| Crystal | Space group | Functional | Result | experiment |
|---|---|---|---|---|
| SrTl | Pm-3m | DFT-r2SCAN | magnetization M 0.00 Bohr magnetons per atom | - |
| CsLuF4 | Cmcm | r2SCAN+rVV10 | enthalpy of formation -3.94 eV per atom | - |
| LaBi3S6 | P21/m | r2SCAN+rVV10 | cell volume per atom 26.0 Å³/atom | - |
| B1 calcium monotelluride | - | DFT-r2SCAN | DOS effective mass of electrons mde 0.97 m_0; lightest principal electron mass 0.37 m_0; maximum directional electron effective mass 0.37 m_0; CB to CB+1 separation ΔE at the CBM k-point 2.09 eV; m*_DOS,h 1.161 m_0; hole effective mass in the lightest direction 0.611 m_0 | - |
| YMnH8 | I-4m2 | DFT-r2SCAN | density ρ 3.74 g/cm³; formation energy ΔEcp relative to the most competing phases 110 meV/atom; cohesive energy 2.81 eV per atom | - |
| CaGa3 | Cmcm | r2SCAN+rVV10 | density ρ 5.05 g/cm³; formation energy ΔEcp relative to the most competing phases 1 meV/atom; cohesive energy 3.32 eV per atom; total DOS at the Fermi energy 0.25 per eV per atom | - |
| AcInN2 | P6_3/mmc | DFT-r2SCAN | density ρ 9.61 g/cm³; formation energy ΔEcp relative to the most competing phases 145 meV/atom; cohesive energy 4.43 eV per atom | - |
| PaCo3B2 | P6/mmm | DFT-PBEsol | cell volume per atom 10.6 Å³/atom | - |
| KTbCr2O8 | P2_12_12_1 | DFT-r2SCAN | enthalpy of formation -2.43 eV per atom | - |
| K2AgVO5 | P2_1/m | r2SCAN+rVV10 | cell volume per atom 17.4 Å³/atom | - |
| NaAlSiTe4 | I222 | DFT-r2SCAN | ε∞ 6.57 | - |
| palladium ditelluride | P-3m1 | r2SCAN+rVV10 | mean absorption cross section per unit volume of a small sphere in water at wavelengths from 700 to 1350 nm 2.9 μm² per μm³; mean absorption cross section per unit volume of a small sphere in water at wavelengths from 400 to 700 nm 13.8 μm² per μm³ | - |
| LaRhIn5 | P4/mmm | DFT-r2SCAN | cell volume per atom 24.2 Å³/atom | - |
| bismuth triselenide | Imm2 | r2SCAN+rVV10 | cell volume per atom 30.5 Å³/atom | Bi2Se3 (R-3m): volume 28.38 Å³/atom (diffraction) |
| HfTiOs2 | P4/mmm | DFT-r2SCAN | r2SCAN resistivity of a square wire of width 8 nm at 300 K 29.9 micro-ohm cm | - |
| RbBi2F7 | Cmcm | DFT-r2SCAN | density ρ 5.92 g/cm³; formation energy ΔEcp relative to the most competing phases 41 meV/atom; cohesive energy 3.83 eV per atom | - |
| Sr2Ca2SbBr5 | Immm | r2SCAN+rVV10 | calculated Kane energy parameter of the lowest vertical band-to-band transition 1.29 eV | - |
| Mg4Hg2In2Te | I4/mmm | DFT-r2SCAN | density ρ 6.86 g/cm³; formation energy ΔEcp relative to the most competing phases 169 meV/atom; cohesive energy 1.85 eV per atom; total DOS at the Fermi energy 0.30 per eV per atom | - |
| BaPd2Al2 | I4/mmm | DFT-r2SCAN | width of the hyperbolic energy window 0.00 eV; C* value in CIELAB colour space 23; color coordinate L* 85; a* value -3; CIE 1976 colour parameter b* 23; minimum plasma frequency over polarization directions 4.68 eV | - |
| lithium sulfocyanate | Pmn2_1 | DFT-HSE06 | calculated Eg 4.23 eV | - |
| aphthitalite (tripotassium sodium disulfate) | - | r2SCAN+rVV10 | frequency of the softest optical mode at the Brillouin-zone center 56 cm-1; highest phonon frequency at Γ with the non-analytical term correction 1249 cm-1 | - |
| TbHg | Pm-3m | PBEsol, at 300 K with vibrations | atomic volume at 300 K with phonon contributions (PBEsol) 25.01 Å³/atom | volume 24.88 Å³/atom (diffraction) |
| Cd2IBr | P3m1 | r2SCAN with spin-orbit coupling | Rashba parameter at the conduction band minimum (r2SCAN) 0.21 eV Å; fraction of the CBM spin texture along a single axis (r2SCAN) 50 %; r²SCAN-calculated overall uniaxial share of spin polarisation at the conduction band edge 50 %; r2SCAN VBM valley splitting 0.000 meV | - |
| Ca2YS3 | C2/m | DFT-r2SCAN | cell volume per atom 22.2 Å³/atom | - |
| In2AsP | P3m1 | a calculation of effective masses (r2SCAN on HSE06+D3's structure, without spin-orbit coupling) | avg. mh* 0.71 m_0; DOS effective mass of electrons mde 0.06 m_0; lightest principal electron mass 0.06 m_0; maximum directional electron effective mass 0.07 m_0; CB to CB+1 separation ΔE at the CBM k-point 0.42 eV; m*_DOS,h 1.30 m_0 | - |
| dicesium trisulfide | Cmc2_1 | GW (G0W0 from r2SCAN) | calculated Eg 3.39 eV | - |
| TaNb | Cmme | DFT-r2SCAN | density ρ 12.60 g/cm³; formation energy ΔEcp relative to the most competing phases 5 meV/atom; cohesive energy 7.20 eV per atom; total DOS at the Fermi energy 1.36 per eV per atom | - |
| ZrTaTe6 | Pm | r2SCAN+rVV10 | calculated Eg 0.00 eV | - |
| rhombohedral indium zinc sulfide | R3m | r2SCAN, averaged at 300 K | avg. mh* 0.83 m_0 | - |
| RbCdAs3O6 | Ama2 | r2SCAN, static, by perturbation theory | directional maximum of static d_SHG for like polarizations 4.32 pm/V; d_powder(ω = 0) 1.91 pm/V | - |
| LiLuOF2 | Cmcm | DFT-r2SCAN | cell volume per atom 11.2 Å³/atom | - |
| RbTlI2 | P4/mmm | r2SCAN+rVV10 | density ρ 5.00 g/cm³; formation energy ΔEcp relative to the most competing phases 17 meV/atom; cohesive energy 2.72 eV per atom | - |